formula  symmetry  case  functional  remark  maximum zone-center phonon frequency (no LO-TO splitting) [1/cm]  expt.
trigonal Mg$_2$TiO$_4$  P$\bar{3}$m1, trigonal  -  hybrid DFT (HSE06)  without LO-TO splitting  789  Mg2TiO4 (alloy, Fd-3m): highest zone-centre phonon 728 cm⁻¹ (Raman spectroscopy)
orthorhombic SiS  Cmc2$_1$, orthorhombic  (010)-plane biaxial strain: +2%  HSE06+D3(BJ)  without LO-TO splitting  599  -
rhombohedral Cs$_3$Au$_3$P$_2$  R$\bar{3}$m, rhombohedral  -  hybrid DFT (HSE06)  without LO-TO splitting  303  -
tetragonal Y$_2$LuGaN  P4/mmm, tetragonal  -  DFT (PBEsol)  without LO-TO splitting  464  -
monoclinic Fr$_2$Ag$_3$Cl$_5$  C2/m, monoclinic  -  PET-MAD-S 1.6 (machine-learned potential)  without LO-TO splitting  207  -
Ca2Au3  P-3m1  -  HISS  without LO-TO splitting  192  -
trigonal TlPbGaH$_6$  P3m1, trigonal  -  DFT (PBEsol)  without LO-TO splitting  1475  -
SnGe2SiTe8  P-4  -  MACE-MPA-0 (machine-learned potential)  without LO-TO splitting  322  -
tetragonal ScInN$_2$  I4$_1$/amd, tetragonal  -  PET-OMAD-S+D3(BJ) (machine-learned potential)  without LO-TO splitting  521  -
cubic Cu$_3$AsSe$_4$  P$\bar{4}$3m, cubic  under an applied pressure of 1 GPa  PET-OMat-S (machine-learned potential)  without LO-TO splitting  207  -
stannite Cu$_2$ZnGeSe$_4$  -  [001]–[100] shear strain: +5.4%  DFT (PBEsol)  without LO-TO splitting  262  -
tetragonal Mg$_2$ScSn  P4/mmm, tetragonal  (001)-plane biaxial strain: -1.2%  SG4  without LO-TO splitting  281  -
rhombohedral PbBi$_2$S$_4$  R$\bar{3}$m, rhombohedral  -  r²SCAN+rVV10  without LO-TO splitting  260  -
Pb3In2O5Se  P4/mmm  -  hybrid DFT (HSE06)  without LO-TO splitting  679  -
rhombohedral SrInGaSnO$_6$  R3, rhombohedral  -  r²SCAN+D3(BJ)-ATM  without LO-TO splitting  672  -
rhombohedral In$_3$Ga$_2$Al$_2$Sb$_7$  R3m, rhombohedral  -  DFT (PBEsol)  without LO-TO splitting  316  -